Ti4MoCo(001) in Cmmm by DFT-r2SCAN -> surface energy γ 2.0 J/m^2
ScHf5N6 in C2/m by DFT-r2SCAN -> formation energy -2.0 eV/atom
P2O3F4(301) in Pcca by r2SCAN+rVV10 -> surface energy γ 0.2 J/m^2
Sc2Ti2O7 in C2/m by DFT-r2SCAN -> G 52 GPa, modulus of elasticity in tension 139 GPa
cubic K2TeBr6 in Fm-3m by DFT-HSE06 -> theoretical electronic band gap 2.4 eV; vs lab value: K2TeBr6 (P21/c): optical gap = 2.17 eV (optical)
Fe5Ni2 in C2/m by DFT-PBEsol (remark: the magnetic order is undecided) -> largest atomic magnetic moment 2.09 μ_B, spontaneous magnetization 0.00 T, abs(P(EF)) 0.00 %
Fe2Co3Al in P-3m1 by DFT-r2SCAN -> B0 207 GPa
davidlloydite (Zn3(AsO4)2·4H2O) by DFT-HSE06 -> theoretical electronic band gap 5.2 eV